Computed values

- (110) NbC surface (F-43m, no. 216), 6.8 Å thick: PBE WF 3.93 eV; vs observed: NbC (Fm-3m): work function 3.8 eV
- (111) Pd surface, 11.2 Å thick: PBEsol WF 5.35 eV; vs observed: work function 5.67 eV ((111) face, from a review of measurements)
- SnMgTiTe4, Bi atom occupying a Sn lattice site in a sheet, 1 in every 4 substituted: r2SCAN (remark: doubtful) WF 5.13 eV
- MoReS2Se2 (Cm, no. 8), two-dimensional (2D) nanosheet, 2L: PBE+D3(BJ) (remark: doubtful) WF 4.06 eV
- δ′-Ti2N (I41/amd), (110) surface, 4.4 Å film: PBEsol WF 3.33 eV
- (001) B19 TiPt surface (Pmma, no. 51), 19.3 Å thick: PBE WF 3.83 eV
- (100) ordered Al0.75In0.25 surface (I4/mmm, no. 139), 10.5 Å thick: LDA WF 4.44 eV
- (0001) C40 NbSi2 surface, 17.5 Å thick: r2SCAN WF 4.01 eV; vs observed: NbSi2 (P6222): work function 4.18 eV (298 K)
- (11-20) CoNiSi4 surface (R-3m, no. 166), 5.7 Å thick: r2SCAN WF 5.01 eV
- (100) Ti3Pt3Ge2Si surface (I-4m2, no. 119), 4.2 Å thick: PBE WF 4.41 eV
- TiMoN2 (P-3m1), (10-10) surface, 9.7 Å film: rVV10 WF 4.43 eV
- (010) beta-WP2 surface, 5.6 Å thick: LDA WF 5.23 eV
- (111) fluorite-type CoSi2 surface (Fm-3m, no. 225), 15.4 Å thick: PBEsol WF 5.14 eV; vs observed: CoSi2 (Fm-3m): work function 4.4 eV
- (101) BaCo2As2 surface (I4/mmm, no. 139), 11.1 Å thick: PBEsol WF 4.08 eV
- ZrSnS2Se2 (Pm, no. 6), two-dimensional (2D) nanosheet, 2L: PBE+D3(BJ) (remark: doubtful) WF 6.01 eV
- ordered In0.5Ga0.5Se, Hg atom occupying an In lattice site in a sheet, 1 in every 8 substituted: r2SCAN (remark: doubtful) WF 5.54 eV